Crystal & Space group & System & Theory & Remark & Result & experiment \\
\hline
LiNi3O2F6 & P21/c & - & r2SCAN meta-GGA & - & highest spin moment of any atom 1.870 μB & - \\
tetragonal CsRb & P4/mmm & -1.2% biaxial strain in the (001) plane & DFT (PBE) & - & theoretical density 1.795 g cm⁻³; ⟨d$_{NN}$⟩ 5.105 angstrom; minimum first-shell coordination distance d$_{min}$ of Cs 5.105 angstrom & - \\
dhcp Pd & - & +1% biaxial strain in the (0001) plane & GFN1-xTB (tight binding) & - & mean atomic volume 15.9 A^3/atom & unstrained Pd (Fm-3m): volume = 14.75 Å³/atom (diffraction) \\
trigonal WMoS$_{3}$Se & P3m1 & +0.8% biaxial strain in the (0001) plane & HSE06@PBE & - & computed VBM–CBM gap 0.81 eV & - \\
monoclinic SnSi$_{4}$Ge$_{5}$ & Cm & - & PET-OMat-S (machine-learned potential) & - & mean atomic volume 23.4 A^3/atom & - \\
monoclinic Si$_{4}$C & Cm & - & r2SCAN+D3(BJ) & - & density of states N(E) averaged over approximately E$_{F}$ ± 0.2 eV 0.087 states/eV per atom & - \\
AgF2 & - & sheet & r2SCAN meta-GGA & - & density of states N(E) averaged over approximately E$_{F}$ ± 0.4 eV 0.637 states/eV per atom & - \\
rock-salt RbI & Fm-3m & - & PBE+D3(BJ) & - & mean atomic volume 49.8 A^3/atom & volume = 49.21 Å³/atom (diffraction) \\
hexagonal SrIn$_{2}$As$_{2}$ & P6$_{3}$/mmc & -3.6% uniaxial strain along [11-20], other dimensions held & DFT (PBEsol) & - & strain energy 11.29 meV atom⁻¹; tension-positive uniaxial stress -3.650 GPa & - \\
HfCSi & Fdd2 & at 1.5 GPa & DFT (PBE) & doubtful & b-axis lattice constant 7.121 angstrom & - \\
Co2NiSi6 & C2/c & - & DFT (PBEsol) & - & mean atomic volume 12.6 A^3/atom & - \\
orthorhombic Mo$_{4}$Ag & Fmmm & -1.5% uniaxial strain along [010] & EAM (force field) & - & strain energy 2.928 meV atom⁻¹; tension-positive uniaxial stress -3.873 GPa & - \\
ScNbZr2F6 & Amm2 & - & DFT-LDA & - & computed VBM–CBM gap 0.00 eV & - \\
monoclinic In$_{4}$AlBPAs$_{5}$ & Cm & - & DFT (PBEsol) & - & enthalpy of formation -0.08 eV atom⁻¹ & - \\
cubic InBTeF$_{4}$ & F-43m & - & DFT (PBEsol) & - & isotropic shear modulus μ (Hill approximation) 2.74 GPa; modulus of elasticity (Hill average) 8.02 GPa; stiffness matrix element C11 39.04 GPa; stiffness matrix element C12 32.99 GPa; stiffness matrix element C44 2.57 GPa & - \\
monoclinic ZrSiO$_{4}$ & P2 & - & DFT-LDA & - & computed direct band gap 4.672 eV & - \\
Mo2AlC MAX phase & P63/mmc & at 3 GPa & DFT (PBE) & - & mean atomic volume 13.2 A^3/atom & - \\
rhombohedral VW$_{2}$N$_{3}$ & R32 & R32 order with 42% unlike pairs & DFT (PBE) & - & density of states N(E) averaged over approximately E$_{F}$ ± 0.4 eV 0.478 states/eV per atom & - \\
trigonal GaBAsSb & P3m1 & - & PET-MAD-S 1.6 (machine-learned potential) & doubtful: it relaxed to a cell whose proportions differ from the given one's by over 8% & enthalpy of formation 0.23 eV atom⁻¹ & - \\
Y4Pd4AlBi & P4/m & - & revTPSS & doubtful: it includes the strain energy of another functional's geometry & enthalpy of formation -0.83 eV atom⁻¹ & - \\
tetragonal WMoO$_{6}$ & P4mm & -1.5% biaxial strain in the (001) plane & PBEsol0 & - & computed direct band gap 1.877 eV & - \\
monoclinic FePtPdNi & P2/m & +1.5% uniaxial strain along [100] & DFT (PBEsol) & - & a-axis lattice constant 4.577 angstrom; b-axis lattice constant 2.672 angstrom; unit-cell parameter c 4.529 angstrom; theoretical density 13.11 g cm⁻³; ⟨d$_{NN}$⟩ 2.629 angstrom; minimum first-shell coordination distance d$_{min}$ of Ni 2.629 angstrom & - \\
orthorhombic AgCr$_{5}$O$_{8}$ & Pmna & - & PBE+U & - & magnetic moment 1.07 μB/atom & - \\
tetragonal PbBiSbTe$_{4}$ & I-4m2 & - & vdW-DF-C09 & - & mean atomic volume 35.4 A^3/atom & - \\
monoclinic Cd$_{4}$P$_{6}$ICl & C2 & +0.8% biaxial strain in the (010) plane & DFT (PBE) & - & computed direct band gap 1.530 eV & - \\
InAlPAs & R3m & -1% biaxial strain in the (0001) plane & DFT (PBEsol) & - & mean atomic volume 23.7 A^3/atom & - \\
rhombohedral TaReS$_{2}$Se$_{2}$ & R3m & - & LAK & - & computed VBM–CBM gap 0.00 eV & - \\
Pt3GeSi & Cmcm & - & r2SCAN meta-GGA & - & d$_{max}$ from Ge to its first coordination shell 2.572 angstrom & - \\
monoclinic CdZn$_{3}$SO$_{3}$ & Pm & -0.75% biaxial strain in the (001) plane & DFT (PBEsol) & - & a-axis lattice constant 5.432 angstrom; b-axis lattice constant 3.438 angstrom; unit-cell parameter c 6.270 angstrom; theoretical density 5.513 g cm⁻³; ⟨d$_{NN}$⟩ 2.024 angstrom; minimum first-shell coordination distance d$_{min}$ of Cd 2.177 angstrom & - \\
In4GaAlP6 & Cm & - & PET-MAD-S 1.6 (machine-learned potential) & - & Debye characteristic temperature from elastic data 334.2 K & - \\
monoclinic NiZnAl$_{2}$ & P2$_{1}$/m & -1% biaxial strain in the (010) plane & DFT (PBE) & - & d$_{max}$ from Ni to its first coordination shell 2.960 angstrom; (010) out-of-plane strain 1.253 % & - \\
hexagonal CsTiCl$_{3}$ & P6$_{3}$/mmc & -1.5% biaxial strain in the (0001) plane, other dimensions held & DFT (PBE) & - & density of states N(E) averaged over approximately E$_{F}$ ± 0.2 eV 0.516 states/eV per atom; spin polarization around the Fermi energy 87.27 %; strain energy 1.895 meV atom⁻¹; average of the two in-plane principal stresses (tension taken as positive) -0.525 GPa & - \\